First-principles data

Calculations on rhombohedral Ni1 Pd1 in R-3m, rhombohedral (under biaxial strain of -1% in the (0001) plane) with DFT-LDA yield a cell volume per atom of 12.2 Å^3/atom.
With PET-OMat-S (machine-learned potential), we obtain for trigonal Al3 As1 N1 P1 in P3m1, trigonal an elastic constant C44 of 37.31 GPa, an isotropic Poisson ratio (VRH) of 0.314, an empirically estimated Vickers hardness of 5.653 GPa, a longitudinal sound speed in the polycrystalline material of 6.671 km s⁻¹, a polycrystalline transverse sound velocity of 3.474 km s⁻¹ and a Debye characteristic temperature from elastic data of 442.3 K.
Calculations on IrPt in Pm-3m with DFT (PBE) yield a ΔEf of 0.40 eV atom⁻¹.
Calculations on monoclinic Al1 Au1 O3 in C2/c, monoclinic with SevenNet-l3i5 (machine-learned potential) yield a cell volume per atom of 11.9 Å^3/atom.
Calculations on trigonal Ce2 Lu1 O6 Y1 in P3m1, trigonal with SevenNet-l3i5 (machine-learned potential) yield a Voigt–Reuss–Hill shear modulus of 33.20 GPa, an isotropic Young's modulus in the Voigt–Reuss–Hill (VRH) scheme of 91.10 GPa, an elastic constant C11 of 200.4 GPa, an elastic constant C12 of 129.9 GPa, an elastic constant C13 of 80.35 GPa and an elastic constant C33 of 134.1 GPa.
With PBE0@PBE, we obtain for trigonal Al4 As6 Ga1 In1 in P3m1, trigonal (fixed InGaAl4P6 cell) a calculated electronic band gap of 1.98 eV.
Calculations on cubic Mn2 Te4 Zn1 in Fd-3m, cubic with DFT-LDA yield a DOS within ~0.4 eV of EF of 0.645 states/eV per atom, a spin polarisation near the Fermi level of 8.56 % and a largest local magnetic moment (spin contribution) of 3.699 μB.
With vdW-DF-cx, we obtain for trigonal Ge1 Sc4 Te7 in P-3m1, trigonal an electron effective mass of 0.65 m0.
Calculations on trigonal Ga1 In1 Sb2 in P3m1, trigonal (ε_[1-100] = +3%, uniaxial) with DFT (PBE) yield a softest optical mode frequency at q = 0 (negative if unstable) of 30.50 cm-1.
Measurements on Cu1 Se1 (α, P63/mmc) find a formation enthalpy of -39.5 kJ/mol, or -0.2047 eV/atom (298 K). With PET-OMAD-S (machine-learned potential), we obtain for tetragonal Cu1 Se1 in P4/nmm, tetragonal (remark: doubtful: it includes the strain energy of another functional's geometry) a ΔEf of -0.09 eV atom⁻¹.
With r2SCAN meta-GGA, we obtain for CuSbCl4 in P2/m (on the lattice of CuSbBr4) a calculated lowest direct band-gap energy E_dir of 0.813 eV.
With PBE+D3(BJ), we obtain for hexagonal N2 Si1 Zn1 in P-6m2, hexagonal a lattice parameter along the a axis of 3.136 Å, a c-axis lattice parameter of 5.404 Å, a ρ of 4.383 g/cm^3 and a mean distance to the closest neighbouring atom of 1.810 Å.
Calculations on tetragonal Ca1 Sc2 Si2 in P4mm, tetragonal with PET-OMAD-S+D3(BJ) (machine-learned potential) yield an elastic constant C11 of 81.13 GPa, an elastic constant C12 of 3.54 GPa, an elastic constant C13 of 35.36 GPa, an elastic constant C33 of 43.05 GPa and an elastic constant C44 of -3.38 GPa.
Calculations on PrOCl in P4/nmm (+3% biaxial strain in the (001) plane, other dimensions held) with DFT (PBE) yield a DOS within ~0.2 eV of EF of 4.086 states/eV per atom, a spin polarisation near the Fermi level of 100 % and a largest local magnetic moment (spin contribution) of 1.962 μB.
Calculations on cubic Au1 Cu2 Sb1 in F-43m, cubic with DFT (PBEsol) yield a softest optical mode frequency at q = 0 (negative if unstable) of 53.23 cm-1.
Measurements on unstrained LiIO3 (P63) find an electronic permittivity of 3.06 (along c, measured optical dielectric tensor) and a refractive index of 1.86 (single crystal). Measurements on unstrained LiIO3 (α, P63) find a size of the birefringence of 0.15 (single crystal, approximate, no - ne). With PBE+D2, we obtain for LiIO3 in P63 (+2% biaxial strain in the (0001) plane) a ⟨ε∞⟩ of 3.451, a n∞ (orientational average) of 1.858 and an optical anisotropy Δn (ne − no) of -0.152.
Calculations on Li4Cr3Mn3O12 in F222 with r2SCAN meta-GGA yield a net magnetic moment μ of 0.86 μ_B/atom.
With DFT (PBE), we obtain for rhombohedral Ge3 Ru4 Si1 in R3, rhombohedral (under biaxial strain of -1% in the (11-20) plane) a cell volume per atom of 14.1 Å^3/atom.
With r2SCAN+D3(BJ), we obtain for trigonal Ge1 S1 Se3 Sn1 in P3m1, trigonal a direction-averaged hole mass mh (harmonic mean) of 0.457 m0.
Calculations on Mo4Ge3Sn in R3m with DFT (PBE) yield a DOS within ~0.2 eV of EF of 0.719 states/eV per atom.
Calculations on orthorhombic Ge1 Mo1 Si7 W3 in Pmm2, orthorhombic with r2SCAN meta-GGA yield a DOS within ~0.4 eV of EF of 0.108 states/eV per atom.
Calculations on tetragonal Ca2 O6 Sb1 Ta1 in P4/mmm, tetragonal with r2SCAN meta-GGA yield a ΔEf of -2.49 eV atom⁻¹.
With MACE-MPA-0 (machine-learned potential), we obtain for Al4PAs2Sb in Pmm2 (+0.5% uniaxial strain along [001]) a cell volume per atom of 24.0 Å^3/atom.
Calculations on orthorhombic Mo1 S8 W3 in Pmm2, orthorhombic with PBE+D3(BJ) yield a ρ of 7.197 g/cm^3, a mean distance to the closest neighbouring atom of 2.404 Å, a lattice parameter along the a axis of 3.153 Å, a lattice parameter b of 12.11 Å, a c-axis lattice parameter of 5.461 Å and an average nearest-neighbor distance at the 3-coordinate S site of 2.405 Å.